MgLa2GeO6 in R-3, No. 148; MACE-MPA-0 (machine-learned potential); volume 12 Å³/atom
Al2TeO6 in P-31m, No. 162, +1.5% equibiaxial strain in (11-20); HLE16; computed band gap 1.6 eV
Mg5NiIn in P4/mmm; DFT-HSE06; volume 21 Å³/atom
Hf2Sn3S4Se6 in P3m1, +0.75% biaxial strain in the (0001) plane; rev-vdW-DF2; volume 25 Å³/atom
PbSnTe2 in P2/m, No. 10; B1WC; computed band gap 0.5 eV
PtPd2Au in P4/mmm, No. 123; DFT-HSE06 (remark: without LO-TO splitting); highest zone-center phonon frequency 202 cm-1
LaFeO3 (lanthanum ferrite) in R-3c, No. 167, moments alternating up-down-up-down; HSE12s (remark: doubtful); largest spin moment on one atom 2.732 μB; vs experiment: LaFeO3 (Pnma): ordered moment 4 μB (for Fe, 290 K, neutron powder diffraction)
Cr2S3 (chromium(III) sulfide) in R-3c, No. 167; DFT-HSE06; net magnetic moment 0.0 μB/atom
Pd7Sn3 in C2/m, No. 12, +2% equibiaxial strain in (001); PET-OMat-S (machine-learned potential); volume 17 Å³/atom
AlGa2N3 in Cmc21, No. 36, -3% uniaxial strain parallel to [001]; GLLB-SC; computed smallest direct gap 4.283 eV; vs experiment: AlGa2N3 (alloy, P63mc): band gap 4.09 eV (film, photoluminescence peak)
HfCl4 (hafnium tetrachloride) in P2/c, No. 13, +2% equibiaxial strain in (001); DFT (LDA); mean electron effective mass 2.56 m_e
CaCrF6 in Fm-3m, No. 225; PBEsol+DMFT; largest lasting moment of a d shell in the paramagnet 1.955 μB; largest instantaneous moment of a d shell 2.193 μB
CdGa4Sb4S in R3m; MACE-MPA-0 (machine-learned potential); volume 29 Å³/atom
ordered CsCaAs0.25P0.25Sb0.5 in Aem2, No. 39; DFT-HSE06; computed band gap 2.2 eV
NiAs-type IrSn in P63/mmc, No. 194, under 12 GPa pressure; DFT-r2SCAN; lattice constant a 3.900 Å; lattice constant c 5.569 Å; density 14.08 g/cm³; mean distance to the nearest neighbour 2.647 Å; shortest distance from Sn to its first shell of neighbours 2.647 Å; longest distance from Sn to its first shell of neighbours 2.647 Å; vs experiment: IrSn (NiAs type, P63/mmc) at ambient pressure: a = 3.988, c = 5.567 Å (298 K)
TiTa2Se4 in C2/m; DFT-PBEsol; density of states within about 0.2 eV of the Fermi level 0.548 states/eV per atom; spin polarisation near the Fermi level 12.09 %; largest spin moment on one atom 0.724 μB
AgInGa5 in P4/mmm, No. 123, -2.4% equibiaxial strain in (110); DFT-PBEsol; density of states within about 0.2 eV of the Fermi level 0.389 states/eV per atom; energy relative to the unstrained cell 0.783 meV/atom; mean in-plane stress, positive in tension -0.758 GPa
body-centered cubic zirconium; rev-vdW-DF2; computed band gap 0.0 eV; vs experiment: band gap 0 eV (β (bcc), metallic, no gap)
wolframite-type InVO4 in P2/c; DFT-PBEsol; hole mass (harmonic mean over directions) 1.130 m_e
LiMgLa2Ru2Si4 in C222, No. 21, +1.5% equibiaxial strain in (001); DFT-HSE06; computed band gap 0.0 eV
delafossite YCuO2 in R-3m, No. 166, +1.2% equibiaxial strain in (10-10); QSGW; computed smallest direct gap 5.651 eV
ordered AgGe0.5Si0.5Te2 in Aem2, No. 39; OFR2 (remark: doubtful: it includes the strain energy of another functional's geometry); energy relative to the Fmm2 order 42.92 meV/atom
NaYIn2I6 in R3, No. 146; AK13; hole mass (harmonic mean over directions) 1.234 m_e
Sc2Co3Fe in P63/mmc, No. 194; DFT-HSE06; density of states within about 0.4 eV of the Fermi level 0.440 states/eV per atom; spin polarisation near the Fermi level -15.69 %; largest spin moment on one atom 3.082 μB
tetragonal zirconia, under +2.25% shear between [100] and [001]; MACE-MPA-0 (machine-learned potential); energy relative to the unstrained cell -0.069 meV/atom; shear stress -0.072 GPa
Ir2Cu5 in R-3m; PET-OMat-S (machine-learned potential); formation energy 0.1 eV/atom
NiTi in P31m, No. 157, under 8 GPa pressure; DFT-r2SCAN; computed band gap 0.0 eV; vs experiment: NiTi (austenite, Pm-3m) at ambient pressure: band gap 0 eV (metallic, no gap)
Rb3CoH6 in Fm-3m, No. 225, under 3 GPa pressure; DFT-HSE06; onset of strong absorption (10 per μm) 6.118 eV; reflectance at 589 nm 8.243 %; refractive index at 589 nm 1.806; extinction coefficient at 589 nm 0.000; refractive index at 193 nm 3.061; extinction coefficient at 193 nm 0.450
PtSnSe3 in P-1, No. 2, P-1 configuration; r²SCAN+rVV10; density 7.777 g/cm³; mean distance to the nearest neighbour 2.528 Å; lattice constant a 6.742 Å; lattice constant b 7.393 Å; lattice constant c 10.45 Å
Au3Ag4Si in P4/mmm, at 9 GPa; DFT-r2SCAN; lattice constant a 2.806 Å; lattice constant c 16.36 Å; density 13.54 g/cm³; mean distance to the nearest neighbour 2.788 Å; mean distance from the Ag site to its first shell of neighbours 2.875 Å
Ti2MnFeIr2Al2 in P-4m2, No. 115; rVV10; orbital moment of the most magnetic element 0.070 μB; Poisson's ratio (Hill average) 0.282; longitudinal speed of sound in a polycrystal 5.948 km/s; transverse speed of sound in a polycrystal 3.276 km/s; elastic Debye temperature 454.1 K
CeNiMg in P-62m, No. 189; DFT-HSE06; formation energy -0.2 eV/atom